Simulation summary

formula  symmetry  system  lab value  functional  volume per atom [Å^3/atom]
YPtAg  Cmcm  -  -  vdW-DF-cx  19.9
zinc silicate  Imma  -  Zn2SiO4 (R-3): volume = 12.52 Å³/atom (diffraction)  SevenNet-l3i5+D3(BJ) (machine-learned potential)  10.0
intermetallic Ca2Au  Cmce  uniaxial [100] strain of +0.5%  -  hybrid DFT (HSE06)  34.6
Hf2S2SeTe  P3m1  -  -  rVV10  25.6
yttrium platinum phosphide (YPt3P)  P4mm  -  -  DFT-PBEsol  17.0
B3In2N5  I-4m2  under 2 GPa  -  PET-OMat-S (machine-learned potential)  9.1
CFO3Tl3  P63/m  -  CFO3Tl3 (P21/m): volume = 18.27 Å³/atom (diffraction)  SG4  18.2
CGaNbZr  P-3m1  -  -  hybrid DFT (HSE06)  15.6
ordered WSe1.5Te0.5  P3m1  -3% isotropic strain within the (0001) plane  -  DFT (LDA)  19.8
In2AlSb3  Cm  -  -  PET-OMAD-S (machine-learned potential)  25.4
ordered EuPd2As0.5P1.5  Amm2  -  -  PET-OMat-S (machine-learned potential)  17.9
intermetallic TiTa4Mo  C2/m  uniaxial [100] strain of -1.5%  -  DFT (r2SCAN)  17.3
zirconium titanium arsenide (ZrTiAs)  I4/mmm  under 10 GPa  -  DFT-PBEsol  16.2
S2SeZn3  R3m  +3% isotropic strain within the (0001) plane  -  optPBE-vdW  22.5
LiRuPdIn  F-43m  -  -  HISS+SOC  15.0
PSSeZr2  P2/m  -  -  optPBE-vdW  22.4